DFT results

titanium gallium carbide (Ti3GaC) (Cmcm), -1.6% uniaxial strain parallel to [001] by MACE-MPA-0 (machine-learned potential) => strain-induced change in total energy 2.009 meV atom⁻¹, uniaxial stress σ (positive in tension) -2.812 GPa
Hg3SbI3 (Pm) by DFT-PBEsol (remark: without LO-TO splitting) => highest phonon wavenumber at q = 0 (without LO–TO splitting) 177 cm^-1
Al3GaAs3Sb (R3m) by DFT-r2SCAN => wavenumber of the lowest-lying optical phonon at the Brillouin zone centre (negative if imaginary) 82.42 cm^-1, average κL at 300 K 38.44 W/mK, lattice contribution to the thermal conductivity normal to the c axis at 300 K 36.96 W/mK, c-axis κ_lat at 300 K 41.39 W/mK, average κL at 300 K (isotopically pure) 39.12 W/mK
B2PBi (R3m) by DFT-r2SCAN => enthalpy of formation 0.40 eV per atom
silver thallium selenide (AgTlSe2) (C2/m) by DFT-HSE06 => calculated band-gap energy 0.00 eV; vs measured: AgTlSe2 (phase not stated): band gap = 0.72 eV
W2Re (Cmmm) by DFT-HSE06 (remark: without LO-TO splitting) => highest phonon wavenumber at q = 0 (without LO–TO splitting) 211 cm^-1
2H-WSe2, +3.6% [11-20]/[1-100] shear strain by GFN1-xTB (tight binding) => strain-induced change in total energy 6.038 meV atom⁻¹, τ 2.850 GPa
In7P5As2 (R3m) by SevenNet-l3i5+D3(BJ) (machine-learned potential) => enthalpy of formation -0.17 eV per atom
HfTiIn intermetallic (P4/nmm) by DFT-PBEsol => near-Fermi-level density of states (DOS, window half-width ≈ 0.2 eV) 0.933 states/eV per atom, C11 120.5 GPa, C12 96.16 GPa, C13 52.46 GPa, C33 218.8 GPa, C44 -13.18 GPa
Pt2CuAl3 intermetallic (P-3m1) by DFT (LDA) => near-Fermi-level density of states (DOS, window half-width ≈ 0.2 eV) 0.209 states/eV per atom
Ti4GaSn intermetallic (C2/m) by r2SCAN+SOC => cell volume per atom 17.2 Å³ per atom
ZrIr2Zn intermetallic (P4/mmm), (110)-plane biaxial strain: -0.75% by DFT-HSE06 => calculated band-gap energy 0.00 eV
Ti2Ni2Ga intermetallic (Cmmm) by DFT (LDA) (remark: doubtful: it includes the strain energy of another functional's geometry) => enthalpy of formation -0.47 eV per atom
Co3IrNi intermetallic (Cm) by DFT-r2SCAN => mean nearest-neighbour (NN) distance of iridium for a coordination number of 12 2.555 Å, mean nearest-neighbour (NN) distance of cobalt for a coordination number of 12 2.540 Å
Mn2AlPb intermetallic (I4mm), cell parameters taken from Mn2AlGe by PET-OMat-S (machine-learned potential) => wavenumber of the lowest-lying optical phonon at the Brillouin zone centre (negative if imaginary) 81.64 cm^-1
AgInSn2 intermetallic (P4/mmm) by AM05 => enthalpy of formation 0.00 eV per atom
Si3GeS8 (I-42m) by rVV10 => direction-averaged hole mass mh (harmonic mean) 0.977 m0, GH 19.60 GPa, VRH Young's modulus 49.88 GPa, highest zone-center phonon frequency of the computed cell 603.3 cm^-1, mixing enthalpy with respect to P42/nmc GeS2 and P42/nmc SiS2 -0.099 meV atom⁻¹, Poisson's ratio (Hill) 0.272
Cu3Se2 (R32) by DFT-HSE06 => near-Fermi-level density of states (DOS, window half-width ≈ 0.2 eV) 0.662 states/eV per atom
Cu2Ni2AsP (P4mm) by PET-OMat-S (machine-learned potential) => cell volume per atom 12.9 Å³ per atom
ZrSi2Ge (I4/mmm) by PET-OMAD-S (machine-learned potential) => bulk modulus K 120 GPa
pyrite-type SnO2 (Pa-3), +1% strain along [111], no Poisson relaxation by DFT-r2SCAN => calculated minimum vertical band gap 1.547 eV; vs measured: unstrained SnO2 (rutile, P42/mnm): band gap = 3.6 eV (single crystal)
Rb2TeF4Br2 (I4/mmm) by DFT-HSE06 => enthalpy of formation -2.06 eV per atom
GdSiO (C2/m) by MACE-MPA-0 (machine-learned potential) => enthalpy of formation -2.21 eV per atom
Sn2CN4 (Aea2), +1.2% uniaxial strain parallel to [001] by DFT-PBEsol => wavenumber of the lowest-lying optical phonon at the Brillouin zone centre (negative if imaginary) 35.73 cm^-1, mean high-frequency relative permittivity 4.484, mean long-wavelength refractive index 2.118
ZrFeIrIn intermetallic (F-43m) by DFT (LDA) => near-Fermi-level density of states (DOS, window half-width ≈ 0.2 eV) 0.299 states/eV per atom, Fermi velocity averaged over the Fermi surface 2.354 10⁵ m/s
Zn3BeTe3S (Cm) by DFT-PBEsol => enthalpy of formation -0.48 eV per atom
TiGeP2O (Cc) by CAM-B3LYP+SOC => wavenumber of the lowest-lying optical phonon at the Brillouin zone centre (negative if imaginary) 81.43 cm^-1
sodium silver fluoride (Na2AgF3) (Immm) by DFT-PBEsol => static dielectric constant 7.7
titanium palladium germanide (TiPdGe) (P6_3/mmc) by DFT-r2SCAN => cell volume per atom 15.3 Å³ per atom; vs measured: TiPdGe (P-62m): volume = 15.52 Å³/atom (293 K, diffraction)
LaSrAsS (R3m), +1.8% [11-20]/[0001] shear strain by M06-SX => calculated band-gap energy 1.35 eV
Sc2RuFe intermetallic (P4/mmm) by DFT-HSE06 (remark: doubtful) => enthalpy of formation -0.44 eV per atom
sodium gold sulfide (Na3AuS2) (R-3c) by r2SCAN+D4 => static dielectric constant 7.1